Q: What does PBE0@PBE give for zinc blende aluminum nitride(110) (d_slab = 15.5 Å)?
A: The calculated lowest direct band-gap energy E_dir is 4.952 eV.
When AlN (F-43m) is measured, the smallest direct gap is 5.93 eV (film, spectroscopic ellipsometry).